trigonal RuCoPbO6 (P312), under 8 GPa | DFT-LDA | N(E) within ~0.2 eV of E_F 0.631 states/eV per atom | maximum site-projected spin moment 0.000 μB
monoclinic Cu2HgSiSeTe3 (Cm), -2.4% axial strain in the [100] direction | GGA-PBEsol | wavenumber of the lowest-lying optical phonon at the Brillouin zone centre (negative if imaginary) 34.48 cm-1
SrZn5 (F-43m) | PET-OMAD-S (machine-learned potential) | atomic volume 18.1 Å³ per atom; vs expt.: SrZn5 (Pnma): volume = 19.59 Å³/atom (diffraction)
trigonal Zr3SSeTe4 (P3m1), (0001) biaxial strain, ε = -2% | r2SCAN+rVV10 | atomic volume 27.9 Å³ per atom
monoclinic Sc2AlN3 (C2/m) | r²SCAN | CBM effective mass 0.34 m_0
cubic Li2MgGa (Fm-3m) | BEEF-vdW | wavenumber of the lowest-lying optical phonon at the Brillouin zone centre (negative if imaginary) 157.3 cm-1
rhombohedral LiYTe2 (R3m) | rVV10 | C13 16.09 GPa | C33 30.46 GPa | C44 1.89 GPa | ν (Hill average) 0.421 | longitudinal wave velocity of the polycrystalline aggregate 2.587 km s⁻¹ | polycrystalline shear wave velocity 0.954 km s⁻¹
trigonal SnS (P3m1) | PBEsol on HSE06 bands + SOC | orientation-averaged electron mobility at 300 K 102.5 cm²/(V s) | mobility of electrons within the basal plane at T = 300 K 114.3 cm²/(V s) | c-axis electron mobility μ_n (300 K) 78.93 cm²/(V s) | electron mobility at 300 K averaged over directions in the strained plane 114.3 cm²/(V s) | μ_e,⊥(300 K) along the strain-plane normal 78.93 cm²/(V s) | one-third of the trace of the hole mobility tensor at 300 K 58.31 cm²/(V s); vs expt.: SnS (Pnma): electron mobility = 8.3 cm²/(V s) (polycrystal, n-type, grain-boundary scattering present), hole mobility = 90 cm²/(V s) (295 K)
cubic InSnCu4 (F-43m) | MS0 | heat of formation -0.01 eV atom⁻¹
Pt5Ag3 (Cmmm) | r²SCAN | heat of formation 0.01 eV atom⁻¹
orthorhombic SrAgO2 (Cmmm) | SG4 | computed bandgap 0.00 eV
hexagonal NaMgAt3 (P63/mmc), under 3 GPa | GAM | wavenumber of the lowest-lying optical phonon at the Brillouin zone centre (negative if imaginary) -78.06 cm-1
monoclinic Cu2ZnSiS4 (Pc), -1% axial strain in the [100] direction | HSE | computed bandgap 3.09 eV; vs expt.: unstrained Cu2ZnSiS4 (orthorhombic, wurtzite-derived, Pmn21): band gap = 2.94 eV
rhombohedral WTeO6 (R-3) | DFT-LDA (remark: without LO-TO splitting) | highest-frequency Γ mode without LO–TO splitting 959 cm-1
YMoN3 (Ama2) | r²SCAN (remark: doubtful) | CBM effective mass 0.69 m_0
cubic Hf4GeC3 (Pm-3m) | GGA-PBEsol | heat of formation -0.54 eV atom⁻¹
Ba2In3Si (Amm2) | r²SCAN | lattice parameter a 10.37 angstrom | unit-cell edge length b 4.749 angstrom | unit-cell parameter c 8.176 angstrom | average nearest-neighbor distance ⟨d_NN⟩ 3.062 angstrom | average distance from In to its 3 nearest neighbors 2.734 angstrom
monoclinic AuGaSSe (Cm), cell parameters taken from InGaSSe | rVV10 | average nearest-neighbor distance ⟨d_NN⟩ 2.372 angstrom | average nearest-neighbor distance at the 4-coordinate Au site 2.515 angstrom
hexagonal Pt3Cu (P63/mmc) | HSE | N(E) within ~0.2 eV of E_F 0.553 states/eV per atom
tetragonal BaMn2Sb2 (I4/mmm), +1% axial strain in the [100] direction | HSE (remark: not the ground state; doubtful) | atomic volume 29.8 Å³ per atom
CdF2 (P42/mnm) | TPSSh | computed bandgap 4.24 eV; vs expt.: CdF2 (Fm-3m): band gap = 8.0 eV (approximate value)
Ca4SSe3 (Cmmm) | GGA-PBEsol | static relative permittivity 12.1
rhombohedral CdIn2SiO6 (R3) | GGA-PBEsol | CBM effective mass 0.20 m_0
ZnO (F-43m), +1.2% uniaxial strain along [001] | rSCAN | strain energy E_s 0.360 meV per atom | σ_uniaxial (tensile > 0) 0.715 GPa